Calculated properties

cubic ordered Hf1.5Zr0.5Co in Fd-3m
functional: DFT-PBE
magnetic moment per atom: 0.00 Bohr magnetons per atom

sinoite (Si2N2O), (010) plane strained biaxially by -1.2%
functional: DFT-PBEsol
average volume per atom: 11.8 Å3/atom
experimental value: unstrained Si2N2O (Cmc21): volume = 11.81 Å³/atom (diffraction)

α-Si3N4 in P31c, -0.5% uniaxial strain along [0001]
functional: PET-MAD-S 1.6 (machine-learned potential)
elastic strain energy: 0.330 meV/atom
axial stress under uniaxial loading (tensile positive): -2.008 GPa

trigonal NbTa2VN4 in P3m1, at a pressure of 1.5 GPa
functional: DFT-PBE
density of states N(E) averaged over approximately E_F ± 0.2 eV: 0.356 states/eV per atom

monoclinic CuAg2O3 in C2/c, uniaxial strain ∥ [100]: +4.5%
functional: MACE-MPA-0 (machine-learned potential)
elastic strain energy: 4.027 meV/atom
axial stress under uniaxial loading (tensile positive): 2.135 GPa

tetragonal ZnSnO2 in P4mm, at a pressure of 0.5 GPa
functional: PBE+D3(BJ)
volume change: -2.245 %

monoclinic ZrSSe in C2/m
functional: PET-OMat-S+D3(BJ) (machine-learned potential)
average volume per atom: 23.2 Å3/atom

rhombohedral Sn3SSe5 in R3, (0001) plane strained biaxially by +1.5%
functional: PBE+D3
average volume per atom: 27.1 Å3/atom

orthorhombic ordered Al0.5In0.5N in Pmma
functional: SevenNet-l3i5 (machine-learned potential)
remark: doubtful: it includes the strain energy of another functional's geometry
E_form: -0.16 eV atom⁻¹

monoclinic TiSiO4 in P2, (010)-plane biaxial strain: +3%, cell clamped out of plane
functional: DFT-PBE
remark: doubtful
conduction-band effective mass: 6.29 m_e

tetragonal Pb2CGe in P-4m2
functional: MACE-MPA-0 (machine-learned potential)
elastic stiffness coefficient c44: 23.15 GPa
Hill-averaged Poisson ratio: 0.357
longitudinal wave velocity of the polycrystalline aggregate: 3.057 km/s
polycrystalline transverse sound velocity: 1.442 km/s
Debye characteristic temperature from elastic data: 165.3 K

Ru4GeSi3 in R3
functional: MACE-MPA-0 (machine-learned potential)
average volume per atom: 13.6 Å3/atom

wurtz-stannite GaCd2AgS4
functional: DFT-PBEsol
conduction-band effective mass: 0.13 m_e

tetragonal AlGaZnSe4 in I-4, at a pressure of 1 GPa
functional: DFT-r2SCAN
remark: without LO-TO splitting
ω_max(Γ): 375 cm^-1

Ge3SiO8 in P2/m, +1.6% biaxial strain in the (010) plane
functional: PBE+D3(BJ)
directional harmonic mean hole mass ⟨1/m_h*⟩⁻¹: 1.343 m_e

tetragonal SnTiPb2O6 in I4mm, uniaxial strain ∥ [100]: -1%
functional: LAK
calculated energy gap: 3.19 eV